First-principles data

Within M08-HX, triclinic C₆H₄INO₂ [P1̄, triclinic] (at 1.5 GPa) is found to have a computed lowest direct bandgap of 5.939 eV.
pyrite platinum diphosphide was studied in HSE03, where its computed lowest direct bandgap equals 1.943 eV.
Within r2SCAN+D3(BJ), SnSiSSe3 [P21/m] (on the lattice of SnGeSSe3) is found to have a computed lowest direct bandgap of 1.089 eV.
monoclinic C₆H₅NO₃ [P2₁/m, monoclinic] was studied in CAM-B3LYP, where its computed lowest direct bandgap equals 7.022 eV.
Within hybrid DFT (HSE06), monoclinic ZnSnCu₂O₄ [P2/m, monoclinic] (at 16 GPa) is found to have a computed lowest direct bandgap of 2.187 eV and a median optical transition energy of 7.541 eV.
Within DFT-LDA, orthorhombic Hf₃Pb₂SrO₉ [Cmmm, orthorhombic] is found to have a computed lowest direct bandgap of 3.106 eV.
Within hybrid DFT (HSE06), rhombohedral AgNaC₂N₂ [R3̄m, rhombohedral] is found to have a computed lowest direct bandgap of 3.797 eV and a median optical transition energy of 8.845 eV.
BaSrBi4O8 [Cm] was studied in r2SCAN+D3(BJ), where its computed lowest direct bandgap equals 3.085 eV.
tetragonal K₂CsAsO₄ [I4̄2m, tetragonal] was studied in hybrid DFT (HSE06), where its computed lowest direct bandgap equals 5.218 eV.
Within mTASK, hexagonal TaLiTe₂ [P6₃/mmc, hexagonal] is found to have a computed lowest direct bandgap of 1.222 eV.
LiCuZnHfS4 [P222] (+2% uniaxial strain along [010], other dimensions held) was studied in hybrid DFT (HSE06), where its computed lowest direct bandgap equals 2.683 eV, its directional harmonic mean hole mass ⟨1/mh*⟩⁻¹ equals 1.393 m₀, its strain energy equals 1.420 meV/atom and its uniaxial tensile stress (negative in compression) equals 1.305 GPa.
Within evGW0@PBEsol, tetragonal AuCuRb₂Cl₂Br₄ [I4/mmm, tetragonal] (at 0.5 GPa) is found to have a computed lowest direct bandgap of 1.084 eV.
monoclinic ordered Hf₀.₂₅Ti₀.₇₅O₂ [Cm, monoclinic] (+2% equibiaxial strain in (100)) was studied in DFT-LDA, where its computed lowest direct bandgap equals 2.508 eV.
Within hybrid DFT (HSE06), trigonal CaBa₂Se₃ [P3̄m1, trigonal] (in the unit cell of Ba₂CaS₃) is found to have a computed lowest direct bandgap of 2.977 eV.
monoclinic ordered Cd₀.₂₅Hg₀.₂₅Zn₀.₅S [Pm, monoclinic] was studied in evGW@r2SCAN, where its computed lowest direct bandgap equals 2.303 eV.
Within hybrid DFT (HSE06), monoclinic SnGeS₃ [P2₁/c, monoclinic] is found to have a computed lowest direct bandgap of 2.436 eV. When it is measured, the band gap is 2.23 eV.